First-principles data

With r²SCANh, we obtain for LuO<sub>2</sub>Tl [P6<sub>3</sub>/mmc] a magnetic moment of 0.00 μB/atom.

Calculations on Cs3P7 [P41] with DFT-HSE06 yield a magnetic moment of 0.00 μB/atom.

With DD-r²SCANH with spin-orbit coupling, we obtain for NO<sub>2</sub>SrTa [P2<sub>1</sub>2<sub>1</sub>2<sub>1</sub>] a minimum direct energy gap less the fundamental gap with the dielectric-dependent hybrid DD-r²SCANH of 0.00 eV.

Calculations on CaPt6B3 [P-3m1] with DFT-r2SCAN yield a ΔE<sub>f</sub> of -0.50 eV atom⁻¹.

With DFT-r2SCAN, we obtain for KLaNbO<sub>5</sub>Tl [P4/nmm] a cell volume per atom of 17.3 Å^3/atom.

In the lab, NaFe(SeO4)2 (C2/m) shows a volume of 13.34 Å³/atom (diffraction). With r²SCAN+U, we obtain for NaFe(SeO4)2 [C2/m] a cell volume per atom of 13.4 Å^3/atom.

With DFT-HSE06, we obtain for CuLi<sub>3</sub>S<sub>4</sub>Ti [P6<sub>3</sub>mc] a calculated bandgap of 2.28 eV.

Experiment gives GdNaS2 (R-3m) a saturation moment per atom of 1.8 μB (powder, 0.5 K, SQUID magnetometry). Calculations on GdNaS<sub>2</sub> [R-3m] with DFT-r2SCAN yield a largest local moment of 6.97 Bohr magnetons, a saturation magnetization of 0.00 T and an energy gain of the FM state over the most stable alternative spin configuration of -2 meV per magnetic atom.

In experiments on Br4Cs2I2Sn (alloy, Fm-3m), the band gap is 1.63 eV (film, from diffuse reflectance spectra). Calculations on Br<sub>4</sub>Cs<sub>2</sub>I<sub>2</sub>Sn [I4/mmm] with DFT-r2SCAN yield a calculated E<sub>g</sub>^dir of 1.14 eV.

With DFT-r2SCAN, we obtain for CoO<sub>6</sub>Sr<sub>2</sub>Ta [Fm-3m] a cell volume per atom of 11.7 Å^3/atom.

With r²SCAN+U, we obtain for CaCoCs<sub>2</sub>O<sub>4</sub> [P2<sub>1</sub>/m] a largest local moment of 2.95 Bohr magnetons, a saturation magnetization of 0.00 T and an energy gain of the FM state over the most stable alternative spin configuration of -8 meV per magnetic atom.

With r²SCAN+rVV10, we obtain for GdKO<sub>3</sub>Pd [C2/m] a magnetic moment of 0.00 μB/atom.

Calculations on Mg3ScN3 [P63/mmc] with DFT-r2SCAN yield a cell volume per atom of 12.1 Å^3/atom.

Calculations on GeI<sub>3</sub>Li [P3m1] with r²SCAN+D4 yield an exfoliation energy per unit area of 11.9 meV/Å^2.

Calculations on InSnGeTe [R-3m] with r²SCAN+rVV10 yield a density of 5.62 g/cm^3, a formation energy with respect to competing phases of 14 meV per atom and an energy of cohesion of 3.38 eV atom⁻¹.

With r²SCAN+U, we obtain for AsLiMn<sub>2</sub>O<sub>6</sub> [R3] a cell volume per atom of 9.4 Å^3/atom.